Simulation summary

Calculations on cubic RhAsSe (space group P213) (ε_biax = -1.5% in the (111) plane) with r2SCAN yield a cell volume per atom of 17 Å3/atom.
Calculations on hexagonal Ni2Te (space group P63/mmc) with HISS yield a cell volume per atom of 15 Å3/atom.
With PBEsol, we obtain for rhombohedral VNbCN (space group R-3m) a cell volume per atom of 10 Å3/atom.
With HSE06, we obtain for tetragonal Cu2FeI4 (space group I-42m) a cell volume per atom of 33 Å3/atom.
Calculations on V4Ni (space group C2/m) with MEAM (force field) yield a cell volume per atom of 13 Å3/atom.
Calculations on Sn4GeSi3 (space group Pmm2) with r2SCAN yield a cell volume per atom of 27 Å3/atom.
With MS-B86bl, we obtain for NiAl2 (space group P-62m) a cell volume per atom of 13 Å3/atom.
Measurements on GaN (P63mc) find a volume of 11.52 Å³/atom (diffraction). With PET-MAD-S 1.6 (machine-learned potential), we obtain for wurtzite GaN (space group P63mc) a cell volume per atom of 11 Å3/atom.
Calculations on rhombohedral CaZnAsH (space group R-3m) with PBEsol yield a cell volume per atom of 17 Å3/atom.
With HSE06, we obtain for K2I3Br (space group C2/m) a cell volume per atom of 53 Å3/atom.
With LDA, we obtain for monoclinic ZrPt2S5Se (space group Cm) a cell volume per atom of 20 Å3/atom.
With PBEsol, we obtain for trigonal Ge2Si (space group P3m1) a cell volume per atom of 22 Å3/atom.
Experiment gives TiN (Fm-3m) a volume of 9.51 Å³/atom (diffraction). With PBEsol, we obtain for hexagonal TiN (space group P-6m2) a cell volume per atom of 10 Å3/atom.
With PBEsol, we obtain for InPt2Si2 (space group C2/m) a cell volume per atom of 17 Å3/atom.
Calculations on hexagonal ordered Lu2CS0.5Se0.5 (space group P-6m2) with rVV10 yield a cell volume per atom of 19 Å3/atom.
With PBEsol, we obtain for orthorhombic ScHf2N3 (space group Immm) a cell volume per atom of 11 Å3/atom.
With PBEsol, we obtain for tetragonal LiZn2ScSe4 (space group I-42m) a cell volume per atom of 24 Å3/atom.
Calculations on trigonal Pb2CdSe3 (space group P-3m1) with PET-OMAD-S (machine-learned potential) yield a cell volume per atom of 26 Å3/atom.
With PET-OMAD-S+D3(BJ) (machine-learned potential), we obtain for monoclinic BaPb2V6O18 (space group C2) a cell volume per atom of 14 Å3/atom.
Calculations on triclinic ordered BaGaTa0.5Nb0.5O5 (space group P-1) with r2SCAN yield a cell volume per atom of 14 Å3/atom.
Experimentally, ZnSnF6 (R-3) has a volume of 13.55 Å³/atom (diffraction). With MACE-MPA-0 (machine-learned potential), we obtain for rhombohedral ZnSnF6 (space group R-3) a cell volume per atom of 15 Å3/atom.
With PBEsol, we obtain for trigonal GaB3As3Bi (space group P3m1) a cell volume per atom of 17 Å3/atom.
With PET-OMat-S (machine-learned potential), we obtain for orthorhombic Ti4Ru3Ag (space group Pmmm) a cell volume per atom of 15 Å3/atom.
Calculations on orthorhombic Na2GeBr4 (space group Cmmm) with PBEsol yield a cell volume per atom of 29 Å3/atom.
With rVV10, we obtain for triclinic ZrAuCl6 (space group P-1) (ε_biax = -2% in the (010) plane) a cell volume per atom of 25 Å3/atom.
With PBEsol, we obtain for orthorhombic NbVN2 (space group Imm2) ([001] axis strained uniaxially by +2.4%) a cell volume per atom of 10 Å3/atom.
Calculations on trigonal Co2Ge2Si (space group P-3m1) with r2SCAN-L yield a cell volume per atom of 13 Å3/atom.
With MS-B86bl, we obtain for cubic ZrPd2In (space group Fm-3m) a cell volume per atom of 18 Å3/atom.
Calculations on K4AuCl3 (space group Pm-3m) with LDA yield a cell volume per atom of 29 Å3/atom.
Calculations on Sn2SeS (space group C2/m) with PET-OMat-S (machine-learned potential) yield a cell volume per atom of 26 Å3/atom.
Measurements on PbSe (Fm-3m) find a volume of 28.67 Å³/atom (298 K, diffraction). Calculations on hexagonal PbSe (space group P63mc) with r2SCAN+rVV10 yield a cell volume per atom of 32 Å3/atom.
Calculations on BaAl2As2 (space group R-3m) with r2SCAN yield a cell volume per atom of 26 Å3/atom.